Calculated properties

[r2SCAN+rVV10] CuNbO2(CO3) [No. 56]: density = 4.50 g/cm³, energy above competing phases = 52 meV/atom, cohesive energy = 5.97 eV/atom
[r2SCAN meta-GGA] Zr7B3 [No. 166]: formation energy = -0.46 eV/atom
[r2SCAN+U] nickel tungstate [No. 13]: shear modulus = 75 GPa, Young's modulus = 196 GPa
[r2SCAN meta-GGA] tricobalt tetraselenide [No. 12]: density = 6.92 g/cm³, energy above competing phases = 36 meV/atom, cohesive energy = 3.77 eV/atom, states at Fermi level = 0.10 per eV per atom [lab value: Co3Se4 (bornhardtite, Fd-3m): density = 6.17 g/cm³]
[r2SCAN meta-GGA] SiO2 [C2/m]: volume = 11.8 Å³/atom [lab value: SiO2 (P3121): volume = 12.58 Å³/atom (diffraction)]
[r2SCAN+rVV10] HfInBiSe [No. 8], no spin: density = 9.65 g/cm³, cohesive energy = 4.32 eV/atom, states at Fermi level = 0.18 per eV per atom
[r2SCAN+rVV10] V3Se5 [No. 2]: density = 5.67 g/cm³, energy above competing phases = 6 meV/atom, cohesive energy = 4.50 eV/atom, states at Fermi level = 0.10 per eV per atom
[r2SCAN+rVV10] GaReI6 [No. 2]: density = 5.01 g/cm³, energy above competing phases = 33 meV/atom, cohesive energy = 2.74 eV/atom
[r2SCAN+U] lanthanum cuprate [No. 14]: volume = 14.7 Å³/atom [lab value: La2CuO4 (Cmce): volume = 13.58 Å³/atom (diffraction)]
[r2SCAN+rVV10] GeBN2Cl [No. 4]: volume = 15.1 Å³/atom
[r2SCAN+U] molybdenum pentoxide [No. 2] (remark: not an altermagnet): spin polarisation of a current along its best direction = 0.00 %, largest altermagnetic splitting = 0.00 eV, mean altermagnetic splitting = 0.000 eV
[r2SCAN+rVV10] Ni2ZrCN4 [No. 25]: largest atomic moment = 0.85 μB, magnetisation = 0.08 T, size of the spin polarisation at Fermi level = 48 %
[r2SCAN meta-GGA] lithium nitrate [No. 182]: density = 2.26 g/cm³, energy above competing phases = 55 meV/atom, cohesive energy = 3.95 eV/atom [lab value: LiNO3 (R-3c): density = 2.38 g/cm³ (298 K)]
[r2SCAN+U] BaVO(H2PO4)(PO4)·H2O [P21/c] (remark: the magnetic order is undecided): largest atomic moment = 0.72 μB, magnetisation = 0.06 T, lead of parallel spins over the best other order = 0.0 meV per magnetic atom
[r2SCAN meta-GGA] GaAlO3 [No. 148]: density = 5.30 g/cm³, cohesive energy = 5.68 eV/atom
[r2SCAN meta-GGA] Y2RhSi2 [No. 12]: density = 5.69 g/cm³, energy above competing phases = 3 meV/atom, cohesive energy = 5.63 eV/atom, states at Fermi level = 0.59 per eV per atom
[the RPA on formation and cohesion (on r2SCAN's orbitals)] Ta5Ga2P [I4/mcm]: formation energy by the RPA = -0.43 eV per atom, cohesive energy by the RPA = 6.57 eV per atom
[r2SCAN meta-GGA] LuMoGe [No. 139]: magnetic moment = 0.00 μB/atom
[r2SCAN meta-GGA] Sr2LaTaO6 [P21/c]: formation energy = -3.37 eV/atom
[HSE06 hybrid DFT] ordered Cd0.5Zn0.5Te [No. 122]: calculated band gap = 1.81 eV
[r2SCAN meta-GGA] Sc3Ge2 [I-42d]: volume = 20.9 Å³/atom
[r2SCAN meta-GGA] MgAlNbWN4(01-11) surface [No. 156]: surface energy = 2.33 J/m2
[r2SCAN meta-GGA] ZnTaN2 [No. 71]: volume = 16.3 Å³/atom
[r2SCAN meta-GGA] anti-PbO-type cobalt(II) selenide: calculated band gap = 0.00 eV